DFT results

DFT-PBEsol run on TaTi₂C₃ (Immm) finished: formation energy = -0.90 eV per atom
DFT-PBE run on ordered PbS₀.₅Se₀.₅(112̄0) surface (R3̄m), 6.5 Å film finished: WF = 4.33 eV
HSE06@PBE run on K₂HgO₂(110) surface (I4/mmm), 8.3 Å film finished: calculated min. direct gap = 3.798 eV
PET-OMat-S (machine-learned potential) run on rock-salt ScAs, neutral Cu interstitial defect (Cuᵢ), 32-atom cell, Sc-rich finished: E_form = 0.84 eV
DFT-PBEsol run on 2H-ZnSe finished: a = 3.974 Å, unit-cell parameter c = 6.530 Å, volumetric mass density = 5.369 g/cc, mean nearest-neighbor separation = 2.437 Å, minimum atomic pair distance r_min = 2.437 Å [measured: a = 4.003, c = 6.54 Å (single crystal), density = 5.266 g/cm³ (wurtzite)]
WC run on ordered Al₀.₅In₀.₅Sb (P4̄m2) (remark: doubtful: it includes the strain energy of another functional's geometry) finished: formation energy referenced to the F4̄3m phases of InSb and AlSb = 7.716 meV per atom
DFT-PBEsol run on ordered ZnS₀.₅Se₀.₅(112̄0) surface (P3m1), 3.9 Å film finished: calculated min. direct gap = 2.952 eV
PBE+D4 run on ordered Ga₀.₅Al₀.₅Sb (P3m1) finished: calculated maximum gap around the Fermi energy = 0.338 eV, calculated E_LUMO − E_HOMO = 0.338 eV
vdW-DF-cx run on CuAl₂S₄ (R3m) finished: D(E) averaged from about 0.2 eV below to about 0.2 eV above E_F = 0.258 states/eV per atom
DFT-PBEsol run on CsBC₇ (Amm2), neutral O interstitial defect (Oᵢ), 36-atom cell (remark: doubtful: the moment doesn't fit the electron count, so bands are partly filled on this k-mesh) finished: calculated maximum gap around the Fermi energy = 0.429 eV, calculated E_LUMO − E_HOMO = 0.000 eV
DFT-PBE run on RhCo(112̄0) surface (P6̄m2), 8.0 Å film finished: surface energy σ = 2.27 J/m2
DFT-r2SCAN run on SrGaAl2Si (P-3m1), (11-20) surface, 6.3 Å film (remark: doubtful: it includes the strain energy of another functional's geometry) finished: surface energy σ = 0.83 J/m2
PBE+D3 run on ZnSnSb₂, (110) film, about 9 Å thick, with P for the outermost Sb finished: calculated min. direct gap = 0.520 eV
DFT-PBEsol run on AgInSe₂(100) surface (P4/nmm), 5.9 Å film finished: WF = 4.78 eV
MACE-MPA-0 (machine-learned potential) run on Na₂LiN₃C₃O₃ (Cm) finished: Γ-point frequency of the computational cell's topmost phonon branch = 2238 cm⁻¹
vdW-DF-cx run on AlBNSb(112̄0) surface (P3m1), 5.1 Å film (remark: doubtful: the gap is so narrow that the bands may be crossed or inverted) finished: calculated min. direct gap = 0.499 eV